When SnSb3 [R-3m] (-1% uniaxial strain along [11-20]) is calculated with r2SCAN, the volume is 30.6 Å³ per atom. We ran PET-MAD-S 1.6 (machine-learned potential) on GaSr4Si3 [Pmm2] (-0.5% uniaxial strain along [001]) and found that its volume is 28.4 Å³ per atom. When BiTh [P63/mmc] is calculated with PET-MAD-S 1.6 (machine-learned potential) (remark: without LO-TO splitting), the top optical phonon is 123 cm⁻¹. When S [P21/c] (at 2 GPa) is calculated with r2SCAN+D3(BJ) (remark: doubtful), the lattice constant b is 7.479 Å. Experimentally, S (P21/c) has a = 9.68, b = 7.641, c = 9.409 Å (163 K, X-ray structure analysis, on the paper's own axes). When MoTa2Ti [Immm] is calculated with PET-OMat-S (machine-learned potential), the lowest optical phonon at the zone centre (negative if imaginary) is 124.6 cm⁻¹. When Eu4Sb2O [I4/mmm] is calculated with r2SCAN, the spin polarisation near the Fermi level is 98.68 % and the largest spin moment on one atom is 6.573 μB. We ran r2SCAN on Y4AuCd [P4/mmm] and found that its lowest optical phonon at the zone centre (negative if imaginary) is 50.08 cm⁻¹. When InFe6Si [R-3m] (spins ferromagnetic) is calculated with LDA, the density of states within about 0.2 eV of the Fermi level is 1.164 states/eV per atom, the spin polarisation near the Fermi level is 20.48 % and the largest spin moment on one atom is 2.286 μB. We ran r2SCAN+D3(BJ) on Al2Ga6Se5S3 [P3m1] (+3% biaxial strain in the (0001) plane) and found that its hole mass (harmonic mean over directions) is 0.491 m_e, its energy relative to the unstrained cell is 16.13 meV/atom and its mean in-plane stress, positive in tension is 3.588 GPa. We ran SevenNet-0 (machine-learned potential) on Al5Cu2 [I4/mmm] (-0.75% biaxial strain in the (100) plane) and found that its energy relative to the unstrained cell is 0.372 meV/atom and its mean in-plane stress, positive in tension is -0.544 GPa. When Al4IrRh3 [P4/mmm] (at 5 GPa) is calculated with TM, the density of states within about 0.2 eV of the Fermi level is 0.260 states/eV per atom. We ran r2SCAN+rVV10 on SnMnSb2O8 [Cmmm] (remark: not the ground state) and found that its energy of formation is -1.78 eV per atom. When HgPbS [P3m1] (on the lattice of HgGeS) is calculated with PBEsol, the calculated band gap is 0.00 eV. When CdHgSeTe [P-4m2] is calculated with PBEsol, the shear modulus (Hill average) is 14.03 GPa, the Young's modulus (Hill average) is 38.24 GPa, the elastic constant C11 is 70.22 GPa, the elastic constant C12 is 29.49 GPa, the elastic constant C13 is 40.61 GPa and the elastic constant C33 is 55.20 GPa. When K2CN2 [C2/m] is calculated with PBEsol, the elastic Debye temperature is 324.5 K. We ran r2SCAN on SrMgZnSi2 [P42/mmc] and found that its density is 3.748 g/cm³ and its mean distance to the nearest neighbour is 2.693 Å. When Sn2C3 [R3m] (at 2 GPa) is calculated with PBEsol, the volume is 13.7 Å³ per atom. When VGeO4 [Cmmm] is calculated with HSE06, the net moment is 0.17 μB per atom. We ran HSEsol on PuGe3 [Pm-3m] (remark: not the ground state) and found that its calculated band gap is 0.00 eV. We ran WC on VBaO3 [Pm-3m] (+3% uniaxial strain along [111]) (remark: doubtful) and found that its net moment is 0.00 μB per atom. We ran r2SCAN+D3(BJ) on Pt2VHfSe8 [P2/m] (spins alternating (010) planes) and found that its net moment is 0.02 μB per atom. When BiIrTi6 [Pm-3] (at 1.5 GPa) is calculated with vdW-DF-C09, the volume is 16.4 Å³ per atom. When ordered Sn0.25Ge0.125Si0.625 [Imm2] is calculated with PBEsol, the volume is 23.7 Å³ per atom. When Al6AuAgTi8 [I4/mmm] (on the lattice of Ti8AgAuGa6) is calculated with r2SCAN, the mean distance to the nearest neighbour is 2.791 Å and the mean distance from the Al site to its 12 nearest neighbours is 2.803 Å.